{"formula": "orthorhombic Au2GdTbMg8", "sg": "Cmmm, orthorhombic", "xc": "PBE+U", "length of lattice vector a [angstrom]": 13.65, "lattice parameter b [angstrom]": 20.62, "cell length c [angstrom]": 4.001}
{"formula": "rhombohedral Si5CGe4", "sg": "R3m, rhombohedral", "case": "(0001) biaxial strain, ε = +3%", "xc": "PBE", "average volume per atom [A^3/atom]": 20.7}
{"formula": "PdCoSi", "sg": "P-62m", "xc": "PBEsol", "calculated density [g/cm^3]": 8.755, "⟨dNN⟩ [angstrom]": 2.327, "length of lattice vector a [angstrom]": 5.951, "cell length c [angstrom]": 3.588, "average Co-site bond length (4 nearest neighbors) [angstrom]": 2.302}
{"formula": "monoclinic NiPt2CoSi4", "sg": "Pm, monoclinic", "xc": "rev-vdW-DF2", "electronic DOS in a window of about ±0.2 eV centered on the Fermi energy [states/eV per atom]": 0.301}
{"formula": "tetragonal CdPb3Te4", "sg": "P4/mmm, tetragonal", "xc": "GFN1-xTB (tight binding)", "average volume per atom [A^3/atom]": 29.9}
{"formula": "rhombohedral Al2MgO4", "sg": "R3m, rhombohedral", "xc": "PBEsol", "K0 [GPa]": 192, "measured": "Al2MgO4 (spinel, Fd-3m): bulk modulus 196 GPa (from single-crystal elastic constants)"}
{"formula": "CsCl-type AlRu", "xc": "r2SCAN", "electronic DOS in a window of about ±0.2 eV centered on the Fermi energy [states/eV per atom]": 0.749, "Fermi velocity averaged over the Fermi surface [10⁵ m/s]": 5.860, "arithmetic mean of the Voigt and Reuss shear moduli [GPa]": 118.7, "Young's modulus E in the Hill approximation [GPa]": 302.6, "C11 [GPa]": 351.4, "C12 [GPa]": 160.3, "measured": "shear modulus 106 GPa (polycrystal, experimental column of Table 8), Young's modulus 271 GPa (polycrystal, experimental column of Table 8)"}
{"formula": "CdCaCl4", "case": "nanosheet, in-plane uniaxial ε = -3%, ⊥ shortest lattice translation", "xc": "HSE06", "calculated minimum direct band gap [eV]": 5.598}